First-principles data

Q: What does r²SCAN+rVV10 give for Na2RuONBr5 in Pnma?
A: The mean atomic volume is 26.0 Å3/atom.

Task: estimate the DFT (r2SCAN) result for Ni3Be2Si2 in R-3m.
Answer: mean atomic volume 10.4 Å3/atom

Q: What does DFT (r2SCAN) give for Cr3Si-type Ti3Hg?
A: The mean atomic volume is 17.3 Å3/atom.
Measurements on Ti3Hg (Pm-3n) find a volume of 17.44 Å³/atom (diffraction).

Q: What does DFT (r2SCAN) give for NaSeO2F in Cc?
A: The mean atomic volume is 15.1 Å3/atom.

Task: estimate the DFT (r2SCAN) result for BiTaO2F4 in I-4m2.
Answer: mean atomic volume 13.7 Å3/atom

Q: What does DFT (r2SCAN) give for θ-copper dialuminide?
A: The mean atomic volume is 14.4 Å3/atom.
In the lab, CuAl2 (I4/mcm) shows a volume of 14.96 Å³/atom (diffraction).

Task: estimate the DFT (r2SCAN) result for barium platinum phosphide (BaPt3P) in P4/nmm.
Answer: mean atomic volume 19.5 Å3/atom

Q: What does DFT (r2SCAN) give for thorium magnesium silicide (Th3Mg2Si3) in P63/mcm?
A: The mean atomic volume is 24.3 Å3/atom.

Q: What does DFT (r2SCAN) give for magnesium palladium arsenide (MgPdAs) in F-43m?
A: The mean atomic volume is 18.3 Å3/atom.

Task: estimate the r²SCAN+rVV10 result for Pt2TeCl2 in Ibam.
Answer: mean atomic volume 24.9 Å3/atom

Q: What does r²SCAN+rVV10 give for TlGaAs2 in Pmc21?
A: The mean atomic volume is 26.1 Å3/atom.

Q: What does DFT-PBEsol give for magnesium aluminum silicide (Mg4Al4Si3) in Immm?
A: The mean atomic volume is 18.0 Å3/atom.

Q: What does DFT (r2SCAN) give for strontium hexafluoroplumbate(IV) in R-3?
A: The mean atomic volume is 13.5 Å3/atom.
In the lab, SrPbF6 (P42/mmc) shows a volume of 15.20 Å³/atom (diffraction).

Task: estimate the DFT-PBEsol result for intermetallic WBe2 in Fd-3m.
Answer: mean atomic volume 10.3 Å3/atom

Task: estimate the r²SCAN+rVV10 result for LiIn2SbO6 in Pmn21.
Answer: mean atomic volume 12.1 Å3/atom

Q: What does DFT (r2SCAN) give for cubic Laves phase YbRh2?
A: The mean atomic volume is 17.3 Å3/atom.
Measurements on it find a volume of 17.10 Å³/atom (diffraction).

Q: What does DFT (r2SCAN) give for ordered K2Se0.5S0.5 in R-3m?
A: The mean atomic volume is 35.8 Å3/atom.

Task: estimate the DFT (r2SCAN) result for perovskite-type rubidium niobate in Amm2.
Answer: mean atomic volume 13.8 Å3/atom
Experimentally, it has a volume of 13.63 Å³/atom (300 K, diffraction).

Q: What does hybrid DFT (HSE06) give for thallium copper selenide (TlCuSe) in Pnma?
A: The mean atomic volume is 24.1 Å3/atom.

Task: estimate the DFT (r2SCAN) result for SrHg3Bi in P1 (no spin).
Answer: mean atomic volume 29.8 Å3/atom

Q: What does r²SCAN+rVV10 give for ScC2N3Te in Pmma?
A: The mean atomic volume is 20.2 Å3/atom.

Q: What does rev-vdW-DF2 give for SnAsI in Pnma?
A: The mean atomic volume is 33.9 Å3/atom.

Task: estimate the r²SCAN+rVV10 result for lead chloroiodide in P4/nmm.
Answer: mean atomic volume 30.4 Å3/atom

Task: estimate the DFT (r2SCAN) result for palladous sulfate in C2/c.
Answer: mean atomic volume 14.2 Å3/atom